DFT results

- Mg2Ru2P (P4/mbm): PET-OMAD-S (machine-learned potential) lowest ω_opt(Γ) (< 0 if imaginary) 103.0 cm-1
- LuCr4Al8 (I4/mmm), neutral interstitial H, calculated in a cell of 26 atoms: DFT-PBEsol density of states within about 0.4 eV of the Fermi energy 0.702 states/eV per atom, spin polarization P close to the Fermi level -0.16 %, maximum local spin moment 0.210 μ_B
- VPd (Pnma): PBEsol+DMFT max. long-lived d moment (PM state) 1.096 μ_B, largest unscreened (instantaneous) d-shell local moment 2.209 μ_B, m*/m_band 1.996
- LaScO3 (11-20) surface (P-6m2), 14.8-Å-thick slab: mBEEF computed bandgap energy 1.2 eV; vs lab value: bulk LaScO3 (Pnma): band gap = 6.0 eV (onset of optical conductivity)